Computed values

GeSn3C4 (#160), under an applied pressure of 15 GPa
functional: GGA-PBE
density of states within about 0.2 eV of the Fermi level: 0.184 states/eV per atom

intermetallic TaWRu3Co3 (#99), (001) plane strained biaxially by -0.75%
functional: r²SCAN
density of states within about 0.2 eV of the Fermi level: 0.756 states/eV per atom
energy relative to the unstrained cell: 1.924 meV/atom
mean in-plane stress, positive in tension: -3.199 GPa

platinum thallium silicide (Pt5TlSi) (#123), (001) in-plane biaxial strain of +2.25%, no out-of-plane cell relaxation
functional: AM05
density of states within about 0.2 eV of the Fermi level: 0.527 states/eV per atom

δ-niobium mononitride
functional: GGA-PBE
density of states within about 0.2 eV of the Fermi level: 0.469 states/eV per atom
mean Fermi velocity: 8.467 10⁵ m/s
shear modulus (Hill average): 125.1 GPa
Young's modulus (Hill average): 330.7 GPa
elastic constant C11: 652.7 GPa
elastic constant C12: 138.6 GPa
experiment: shear modulus = 165 GPa (Voigt average of elastic constants measured by neutron scattering), Young's modulus = 400 GPa (sound velocity), C11 = 608 GPa (295 K, neutron scattering), C12 = 134 GPa (295 K, neutron scattering)

InGaSeTe2 (#160)
functional: rVV10
density of states within about 0.2 eV of the Fermi level: 0.443 states/eV per atom

intermetallic CuCoAl2 (#123)
functional: GGA-PBEsol
density of states within about 0.2 eV of the Fermi level: 0.467 states/eV per atom
mean Fermi velocity: 4.732 10⁵ m/s
spin polarisation near the Fermi level: 4.77 %
largest spin moment on one atom: 0.285 μB

Sn2SeTe, atomically thin sheet, cell parameters taken from Ge2SeTe
functional: MS2
remark: doubtful: the cells may differ in a second way, such as a distortion that only some of them made, so their differences needn't come from the stated change
density of states within about 0.2 eV of the Fermi level: 0.126 states/eV per atom

lanthanum gold germanide (LaAuGe) (#186)
functional: GGA-PBEsol
remark: doubtful
density of states within about 0.2 eV of the Fermi level: 0.270 states/eV per atom

Pb2HfTaO6 (P4/mmm)
functional: r²SCAN
density of states within about 0.2 eV of the Fermi level: 0.325 states/eV per atom

hafnium titanium nitride (HfTiN) (#65), (001) plane strained biaxially by +3%
functional: GGA-PBEsol
density of states within about 0.2 eV of the Fermi level: 0.468 states/eV per atom
energy relative to the unstrained cell: 31.98 meV/atom
mean in-plane stress, positive in tension: 12.10 GPa

Si4GeC2Sn (#6), (100) plane strained biaxially by +3%
functional: optB88-vdW
density of states within about 0.2 eV of the Fermi level: 0.164 states/eV per atom
energy relative to the unstrained cell: 19.04 meV/atom
mean in-plane stress, positive in tension: 5.704 GPa

A15 Mo3Pt (Pm-3n)
functional: GGA-PBEsol
density of states within about 0.2 eV of the Fermi level: 1.020 states/eV per atom

CoFeNi2 (P4mm)
functional: r²SCAN
density of states within about 0.2 eV of the Fermi level: 0.687 states/eV per atom
mean Fermi velocity: 3.811 10⁵ m/s
spin polarisation near the Fermi level: -63.61 %
largest spin moment on one atom: 2.900 μB

zirconium mononitride (#194), +0.5% [0001] uniaxial strain
functional: r²SCAN
density of states within about 0.2 eV of the Fermi level: 0.324 states/eV per atom
mean Fermi velocity: 4.910 10⁵ m/s
energy relative to the unstrained cell: 0.465 meV/atom
uniaxial stress, positive in tension: 2.396 GPa

intermetallic YHfCoNi (#26), +2.4% [100] uniaxial strain, lateral dimensions fixed
functional: GGA-PBEsol
density of states within about 0.2 eV of the Fermi level: 0.739 states/eV per atom
energy relative to the unstrained cell: 4.514 meV/atom
uniaxial stress, positive in tension: 3.721 GPa

Sn2Pb3Si3 (P3m1)
functional: LDA
density of states within about 0.2 eV of the Fermi level: 0.425 states/eV per atom

CsCl-type ruthenium aluminide, (111) in-plane biaxial strain of +1.5%, no out-of-plane cell relaxation
functional: AM05
density of states within about 0.2 eV of the Fermi level: 0.808 states/eV per atom
mean Fermi velocity: 5.483 10⁵ m/s
energy relative to the unstrained cell: 9.728 meV/atom
mean in-plane stress, positive in tension: 7.433 GPa

1T-titanium diselenide (#164)
functional: LDA
density of states within about 0.2 eV of the Fermi level: 0.322 states/eV per atom
mean Fermi velocity: 4.530 10⁵ m/s
shear modulus (Hill average): 33.30 GPa
Young's modulus (Hill average): 82.41 GPa
elastic constant C11: 132.5 GPa
elastic constant C12: 31.59 GPa
experiment: C11 = 120 GPa (trigonal, single crystal, inelastic neutron scattering), C12 = 42 GPa (trigonal, single crystal, inelastic neutron scattering)

Sb4Bi3Br3 (#12), under an applied pressure of 2 GPa
functional: GGA-PBE
remark: doubtful
density of states within about 0.2 eV of the Fermi level: 0.401 states/eV per atom

zirconium molybdenum nitride (ZrMoN2) (#187)
functional: RPBE
density of states within about 0.2 eV of the Fermi level: 0.427 states/eV per atom

In2NP (#156), (10-10) in-plane biaxial strain of +1.6%, no out-of-plane cell relaxation
functional: LDA
density of states within about 0.2 eV of the Fermi level: 0.133 states/eV per atom
energy relative to the unstrained cell: 6.605 meV/atom
mean in-plane stress, positive in tension: 3.222 GPa

TiSi2C2Sn (#156), under an applied pressure of 2 GPa
functional: vdW-DF
density of states within about 0.2 eV of the Fermi level: 0.408 states/eV per atom
largest spin moment on one atom: 0.205 μB

D022 VNi3 (I4/mmm), at 1.5 GPa
functional: GGA-PBE
density of states within about 0.2 eV of the Fermi level: 0.649 states/eV per atom
mean Fermi velocity: 2.770 10⁵ m/s

ruthenium nickel germanide (RuNiGe2) (#11), (001) in-plane biaxial strain of +2.4%, no out-of-plane cell relaxation
functional: GGA-PBE
density of states within about 0.2 eV of the Fermi level: 0.433 states/eV per atom